{"compound": "TaWMoCr", "space_group": "No. 216", "method": "r2SCAN", "avg. Bader vol. (Ta) [Å3]": 14.7, "avg. Bader vol. (W) [Å3]": 17.8, "avg. Bader vol. (Mo) [Å3]": 16.1, "avg. Bader vol. (Cr) [Å3]": 12.0}
{"compound": "Sc4BSeS2", "space_group": "I-4m2", "method": "r2SCAN", "lightness in the CIE L*a*b* color space": 64, "redness (a*)": -2, "CIELAB b*": 1, "chroma C*": 2}
{"compound": "Sc₂NSe", "space_group": "No. 166", "method": "r2SCAN", "mean atomic volume [Å³/atom]": 15.4}
{"compound": "CsKSeO3", "space_group": "P-3m1", "method": "r2SCAN", "ΔE(VB1–VB2) [eV]": 0.00}
{"compound": "TiMo₂Ga", "space_group": "No. 40", "method": "r2SCAN", "N(EF) [per eV per atom]": 0.97}
{"compound": "InTe₃", "space_group": "No. 63", "method": "r²SCAN+rVV10", "interband ε2 at 0.5 eV": 69, "interband ε2 at 0.75 eV": 26, "interband ε2 at 1 eV": 20, "interband ε2 at 1.25 eV": 21, "interband ε2 at 1.5 eV": 23, "interband ε2 at 2 eV": 21}
{"compound": "BaSr₂Ge₄", "space_group": "No. 71", "method": "r2SCAN", "elastic stiffness C11 [GPa]": 85.1, "elastic stiffness C12 [GPa]": 27.5, "elastic stiffness C13 [GPa]": 17.4, "elastic stiffness C22 [GPa]": 89.3, "elastic stiffness C23 [GPa]": 23.5, "elastic stiffness C33 [GPa]": 76.7}
{"compound": "Ca₅Sn₂P₆", "space_group": "No. 55", "method": "r2SCAN", "tin 5s occupation number per atom": 1.2, "occupied Sn 5s band center relative to the valence band maximum [eV]": -8.68, "tin 5p occupation number per atom": 2.4, "phosphorus 3p occupation number per atom": 4.4, "occupied P 3p band center relative to the valence band maximum [eV]": -2.15}
{"compound": "Pu₃O₈", "space_group": "No. 36", "method": "r²SCAN+U", "calculated band-gap energy [eV]": 0.64}
{"compound": "SrFe₂O₄", "space_group": "No. 11", "method": "r²SCAN+U", "mean atomic volume [Å³/atom]": 12.5, "experiment": "SrFe2O4 (P21/c): volume = 14.32 Å³/atom (diffraction)"}
{"compound": "Pb3TeO4I2", "space_group": "Amm2", "method": "r2SCAN", "formation energy [eV/atom]": -1.14}
{"compound": "K2AgSbS4", "space_group": "Pnn2", "method": "r²SCAN+rVV10", "hole mass along the b-axis [m_0]": 0.71, "hole effective mass along the a axis [m_0]": 0.73, "hole mass parallel to the c-axis [m_0]": 0.91}
{"compound": "SrCu₂Al₃", "space_group": "No. 63", "method": "r2SCAN", "interband ε2 at 3 eV": 18, "interband ε2 at 5 eV": 5.0}
{"compound": "Ag₇As", "space_group": "No. 225", "method": "r2SCAN", "plasma frequency [eV]": 6.08, "rms electron group velocity at EF [×10⁵ m/s]": 10.2, "interconnect figure of merit ρλ [×10⁻¹⁶ Ω m²]": 13.8}
{"compound": "LaGaSi", "space_group": "I41md", "method": "r2SCAN", "avg. Bader vol. (La) [Å3]": 23.0, "avg. Bader vol. (Ga) [Å3]": 20.8, "avg. Bader vol. (Si) [Å3]": 23.5}
{"compound": "(NH₄)₂CrCl₅·H₂O", "space_group": "No. 62", "method": "r²SCAN+U+rVV10", "effective mass of electrons along the crystallographic b axis [m_0]": 2.8, "electron effective mass me* along the a direction [m_0]": 5.5, "c-axis electron effective mass [m_0]": 6.3}